Calculated properties

HSE06 run on Ni3Mo (P6_3/mmc) finished: formation energy = 0.16 eV/atom
MACE-MPA-0 (machine-learned potential) run on AsS (P6_3mc) (remark: doubtful: it includes the strain energy of another functional's geometry) finished: formation energy = 0.35 eV/atom [expt.: AsS (realgar (β)): formation enthalpy = -33.6 kJ/mol (298 K)]
SevenNet-l3i5+D3(BJ) (machine-learned potential) run on NaHO (P4/nmm) finished: formation energy = -1.39 eV/atom [expt.: NaHO (Cmcm): formation enthalpy = -425.8 kJ/mol, or -1.471 eV/atom (powder, 298.15 K, solution calorimetry in water)]
HSE06 run on BiInZr4 (Cmmm) (remark: doubtful: it includes the strain energy of another functional's geometry) finished: formation energy = -0.35 eV/atom
LDA run on MnLiK2H6 (P-3m1) finished: formation energy = -0.30 eV/atom
LDA run on SnIn2Cu2Sb (R3m) finished: formation energy = 0.06 eV/atom
MACE-MPA-0 (machine-learned potential) run on Cd5OSe4 (I-4m2) finished: formation energy = -0.69 eV/atom
r2SCAN run on InBa (I4/mmm) finished: formation energy = -0.57 eV/atom
r2SCAN+D4 run on C2H8ClN (C2/m) finished: formation energy = -0.37 eV/atom
SevenNet-0 (machine-learned potential) run on SnF2O3S2 (P3_121) (remark: doubtful: it includes the strain energy of another functional's geometry) finished: formation energy = -1.15 eV/atom
r2SCAN run on Ru2Ni4CoSi4 (P3m1) (remark: doubtful: it includes the strain energy of another functional's geometry) finished: formation energy = -0.33 eV/atom
PET-OMat-S+D3(BJ) (machine-learned potential) run on W2MoSe3STe2 (P1), P1 order with 38% unlike pairs finished: formation energy = -0.50 eV/atom
rev-vdW-DF2 run on NbTi3Se8 (P-3m1) finished: formation energy = -1.08 eV/atom
HSE06 run on ScAgNiGa (F-43m) (remark: doubtful: it includes the strain energy of another functional's geometry) finished: formation energy = -0.38 eV/atom
PBEsol run on Rh2MnSe4 (C2/m) finished: formation energy = -0.41 eV/atom
r2SCAN run on AlCr2TiC2 (P6_3/mmc) (remark: doubtful: it includes the strain energy of another functional's geometry) finished: formation energy = -0.42 eV/atom
HSE06 run on Cs2S5 (C2/m) finished: formation energy = -0.53 eV/atom
PET-MAD-S 1.6 (machine-learned potential) run on H-phase Ti2SC finished: formation energy = -1.47 eV/atom
N12 run on Co3CuInBi (P3m1) finished: formation energy = 0.14 eV/atom
PET-OMAD-S (machine-learned potential) run on Pt5Si3 (Pbam) finished: formation energy = -0.58 eV/atom
LDA run on C34H54Te2 (P-1) (remark: doubtful: it includes the strain energy of another functional's geometry) finished: formation energy = -0.19 eV/atom
rVV10 run on C14H12N2Se4 (P-1) finished: formation energy = 0.02 eV/atom
SOGGA run on OsCo5Ga6 (Immm) (remark: doubtful: it includes the strain energy of another functional's geometry) finished: formation energy = -0.31 eV/atom
r2SCAN run on AlNaSe2 (I-42d) finished: formation energy = -1.23 eV/atom
PBEsol run on NaAc2FeO6 (Fm-3m) (remark: not the ground state) finished: formation energy = -2.47 eV/atom
r2SCAN run on Co4CuPt3 (Cm) (remark: doubtful: it includes the strain energy of another functional's geometry) finished: formation energy = -0.06 eV/atom
LAK run on TiSrBaSe4 (P2_1/m) (remark: doubtful: it includes the strain energy of another functional's geometry) finished: formation energy = -1.86 eV/atom
PBEsol run on Ag6MnTi (P4/mmm) finished: formation energy = 0.21 eV/atom
LDA run on Sn3Au3AgIn2 (P3m1) (remark: doubtful: it includes the strain energy of another functional's geometry) finished: formation energy = -0.19 eV/atom
r2SCAN run on ZnPt2Sc (P4/mmm) finished: formation energy = -1.04 eV/atom
SOGGA run on Ba4Zn6TlSiSn8 (I-42m) (remark: doubtful: it includes the strain energy of another functional's geometry) finished: formation energy = -0.40 eV/atom
PBEsol run on Al2Bi2Li4Se3S5 (P1) finished: formation energy = -0.89 eV/atom